crystal & space group & system & method & remark & result & measured \\
\hline
ThAu2Si2 & I4/mmm & - & r2SCAN meta-GGA & - & calculated VBM–CBM gap 0.00 eV & - \\
PtAg3 & P-6m2 & - & DFT (PBEsol) & - & bulk modulus 154 GPa & - \\
paraguanajuatite (Bi2Se3) & - & beryllium-on-bismuth substitution, 1 out of 14 & HSE06+D3(BJ) & - & calculated widest band gap in the vicinity of the Fermi level 1.150 eV; calculated energy of the lowest unoccupied state relative to the highest occupied state 0.000 eV & undoped Bi2Se3 (tetradymite, R-3m): band gap = 0.27 eV (298 K) \\
ordered Sr0.5Ca0.5Se2 & P4/nbm, #125 & - & vdW-DF-cx & - & atomic volume 25.9 A^3/atom & - \\
ordered ZnSe0.2Te0.8 (010) surface & Cm, #8 & d_slab = 8.5 Å & r2SCAN meta-GGA & - & average nearest-neighbor distance 2.527 Å; slab thickness between the outermost nuclei 6.934 Å; closest atom–atom distance 2.396 Å & - \\
A15 V3Pt & Pm-3n & Fe substituting for Pt, 1 in 8 & HSE12s & - & density of states N(E) averaged over approximately EF ± 0.4 eV 0.709 states/eV per atom & - \\
RaAs3 & C2/m & Cs substituting for Ra, 1 in 8 & HSE06 hybrid DFT & - & density of states N(E) averaged over approximately EF ± 0.4 eV 0.099 states/eV per atom & - \\
NaLi2LaP2 (10-10) surface & P-3m1, #164 & d_slab = 11.1 Å & LDA+SOC & - & E_surf 1.35 J/m² & - \\
Ti3FeAl3Si2 & P-62m, #189 & - & r2SCAN meta-GGA & - & formation energy from the elements -0.49 eV per atom & - \\
Pt3TeS3Se2 & P3m1 & P substituting for S (site 1 of 3), 1 in 12 & HSE06+D3(BJ) & doubtful: it relaxed to a cell whose proportions differ from the given one's by over 8% & density of states N(E) averaged over approximately EF ± 0.4 eV 0.107 states/eV per atom & - \\
TiMn2Pt & P4/mmm, #123 & molybdenum-on-titanium substitution, 1 out of 8 & TM & - & density of states N(E) averaged over approximately EF ± 0.4 eV 1.073 states/eV per atom; spin polarization P close to the Fermi level 0.59 %; cell spin magnetic moment 2.421 Bohr magnetons; highest spin moment of any atom 3.207 Bohr magnetons & - \\
Hf2ZrSnS8 & C2/m, #12 & - & DFT-LDA & - & calculated minimum direct energy gap 0.803 eV & - \\
LiCu3TiTe4 & P-43m, #215 & neutral tellurium vacancy, 36 atoms/cell & HSE06 hybrid DFT & - & calculated widest band gap in the vicinity of the Fermi level 1.527 eV; calculated energy of the lowest unoccupied state relative to the highest occupied state 1.527 eV & undoped LiCu3TiTe4 (P-43m): band gap = 1.34 eV (powder, diffuse reflectance) \\
Bi2Te3 & R3m, #160 & two-dimensional crystal, number of layers: 1 & evGW0@r2SCAN & - & calculated minimum direct energy gap 1.988 eV & bulk Bi2Te3 (R-3m): smallest direct gap = 0.18 eV \\
Ca2FeN2 & C2/m, #12 & carbon-on-nitrogen substitution (next to 2 Fe), 1 out of 12 & r2SCAN meta-GGA & not the ground state & substitution energy 1.64 eV & - \\
Pb2CdS3 (100) surface & Imm2, #44 & d_slab = 10.6 Å & rev-vdW-DF2 & - & E_vac − E_CBM 4.39 eV & - \\
NbS3-I & P-1, #2 & - & HSE06+D3 & - & calculated VBM–CBM gap 1.17 eV & band gap = 1.0 eV (photoconduction edge) \\
PdCu2In & P4/mmm, #123 & neutral indium vacancy, vs. pure elements, 32 atoms/cell & PET-OMat-S (machine-learned potential) & - & formation energy E_f 1.59 eV & - \\
SrPt2In2 & C2/m, #12 & - & BLYP & - & density of states N(E) averaged over approximately EF ± 0.2 eV 0.418 states/eV per atom & - \\
Nb3In & P4/mmm, #123 & - & r2SCAN meta-GGA & - & a-axis lattice constant 3.435 Å; lattice parameter c 6.391 Å & - \\
Ga4AlPSb4 & R3m & - & r2SCAN+SOC & - & density of states N(E) averaged over approximately EF ± 0.2 eV 0.020 states/eV per atom & - \\
Ca2PtO4 & Pbam, #55 & - & r2SCAN+rVV10 & - & atomic volume 12.4 A^3/atom & - \\
Mo3Ru2Ni (11-20) surface & P-6m2, #187 & d_slab = 5.4 Å & DFT (PBEsol) & - & E_surf 2.90 J/m² & - \\
RuNiCuAl2 & I4mm & (110) surface, 4.2 Å film & DFT (PBEsol) & - & calculated VBM–CBM gap 0.00 eV & - \\
K4Ta3NbO12 & Im-3m, #229 & tungsten-on-tantalum substitution, 1 out of 6 & r2SCAN meta-GGA & - & a-axis lattice constant 7.968 Å; mean dopant–neighbour distance over the 6 closest atoms 1.943 Å; volume change per atom -0.577 % & - \\
FrTl2In & P21/m, #11 & neutral indium vacancy, 32 atoms/cell & DFT (PBEsol) & - & average outward breathing displacement of the defect's nearest neighbours -0.121 Å; maximum change in position of a host atom 0.387 Å & - \\
CrPd14Ag & P4/mmm, #123 & indium-on-palladium substitution (site 1 of 5), 1 out of 28 & HSE06 hybrid DFT & - & density of states N(E) averaged over approximately EF ± 0.4 eV 0.566 states/eV per atom; spin polarization P close to the Fermi level 53.26 %; highest spin moment of any atom 3.701 Bohr magnetons & - \\
RhNi4 (101) surface & I4/mmm, #139 & d_slab = 10.0 Å & r2SCAN meta-GGA & - & E_surf 2.34 J/m² & - \\
YRhPO (100) surface & P4/nmm, #129 & d_slab = 7.8 Å & MS-B86bl & - & density of states N(E) averaged over approximately EF ± 0.2 eV 0.201 states/eV per atom & - \\
Ga4Al2PBi5 & R3, #146 & - & PET-OMat-S (machine-learned potential) & - & c44 18.25 GPa; maximum zone-centre vibrational frequency of the computational cell 293.8 1/cm; Poisson's ratio νH in the Hill approximation 0.264; longitudinal wave velocity of the polycrystalline aggregate 3.306 km s⁻¹; aggregate shear-wave velocity VS 1.872 km s⁻¹; θD from the mean sound velocity 196.8 K & - \\
Ca2AgGaSe4 & I-42m, #121 & - & MS2 & doubtful: it includes the strain energy of another functional's geometry & formation energy from the elements -1.09 eV per atom & - \\
ordered ScIn0.8Ga0.2 & P4/mmm, #123 & - & HSE06 hybrid DFT & doubtful: it includes the strain energy of another functional's geometry & formation energy from the elements -0.53 eV per atom & - \\